Simulation summary

r2SCAN predicts that tetragonal Ba(O$_2$)$_2$ (No. 141) has a formation energy of -1.1 eV/atom.
r2SCAN+rVV10 gives trigonal CaAl$_2$C$_2$ (No. 164) a formation energy of -0.4 eV/atom.
r2SCAN+rVV10 gives orthorhombic Li$_3$AsO$_4$ (No. 31) a formation energy of -2.1 eV/atom. In experiments on it, the formation enthalpy is -1702 kJ/mol (298 K, Barin's thermochemical tables).
r2SCAN+rVV10 gives trigonal Ni$_{12}$GaTe$_{20}$Cl$_3$ (No. 164) a formation energy of -0.3 eV/atom.
r2SCANh predicts that triclinic CuSb$_{31}$O$_{48}$ (No. 1) has a formation energy of -1.4 eV/atom.
r2SCAN predicts that BaCu3Al2 (Cmcm) has a formation energy of -0.2 eV/atom.
r2SCAN+rVV10 gives YI3 (R-3) a formation energy of -1.6 eV/atom. In experiments on it, the formation enthalpy is -147.4 kcal/mol (298 K).
r2SCAN gives tetragonal CoPd$_2$ (No. 129) a formation energy of 0.0 eV/atom.
r2SCAN+rVV10 predicts that ordered Ac₂Te₀.₅Se₀.₅S₂ (P2/m) has a formation energy of -2.4 eV/atom.
r2SCAN+rVV10 predicts that tetragonal KRh$_4$In$_5$ (No. 129) has a formation energy of -0.4 eV/atom.
r2SCAN+rVV10 predicts that cubic Zn$_4$SeS$_3$ (No. 215) has a formation energy of -0.9 eV/atom.
r2SCAN predicts that rhombohedral KSn$_2$Sb$_2$ (No. 166) has a formation energy of -0.3 eV/atom.
r2SCAN+D4 predicts that trigonal Ge$_3$TeSe$_2$ (No. 156) has a formation energy of -0.1 eV/atom.
r2SCAN predicts that cubic ThMn$_{26}$Co$_{27}$ (No. 221) has a formation energy of -0.1 eV/atom.
r2SCAN predicts that orthorhombic NiPt$_2$P$_6$ (No. 58) has a formation energy of -0.6 eV/atom.
r2SCAN predicts that hexagonal Al$_8$CO$_4$N$_4$ (No. 186) has a formation energy of -2.0 eV/atom.
r2SCAN gives LaRh2P2 (P4/nmm) a formation energy of -1.2 eV/atom.
r2SCAN+rVV10 gives tetragonal KNaZnSiSe$_4$ (No. 125) a formation energy of -1.0 eV/atom.
r2SCAN gives monoclinic BaBi$_2$S$_4$ (No. 15) a formation energy of -0.9 eV/atom.
r2SCAN+rVV10 gives tetragonal Na$_3$NbSe$_4$ (No. 114) a formation energy of -1.2 eV/atom.
r2SCAN predicts that rhombohedral LaY$_2$Pt$_9$ (No. 166) has a formation energy of -1.0 eV/atom.
r2SCAN predicts that orthorhombic TaGe$_2$ (No. 70) has a formation energy of -0.1 eV/atom.
r2SCAN gives La9B3C6I5 (Pmmn) a formation energy of -1.0 eV/atom.
LDA gives tetragonal Ir$_6$BeGa$_4$Al (No. 99) a formation energy of -0.5 eV/atom.
r2SCAN+rVV10 gives triclinic K(HNO$_3$)$_2$(NO$_3$) (No. 1) (ISPIN = 1) a formation energy of -0.7 eV/atom.
r2SCAN gives cubic Zr$_3$Ta$_3$N (No. 227) a formation energy of -0.5 eV/atom.
r2SCAN+rVV10 gives trigonal Li$_2$Sr$_3$GeTe$_2$ (No. 164) a formation energy of -1.2 eV/atom.
r2SCAN+rVV10 predicts that trigonal Sr$_3$Bi$_4$O$_9$ (No. 143) has a formation energy of -1.9 eV/atom.
r2SCAN predicts that rhombohedral CoPd$_2$Pt$_2$ (No. 166) has a formation energy of -0.1 eV/atom.
r2SCAN+rVV10 gives triclinic LiBi$_4$S$_7$ (No. 1) a formation energy of -0.5 eV/atom.
r2SCAN predicts that tetragonal ZnGeP$_2$ (No. 82) has a formation energy of -0.3 eV/atom. In the lab, ZnGeP2 (I-42d) shows a formation enthalpy of -96.7 kJ/mol.
r2SCAN+rVV10 gives cubic NiFeZr$_8$Ru$_7$Te$_8$ (No. 216) a formation energy of -0.7 eV/atom.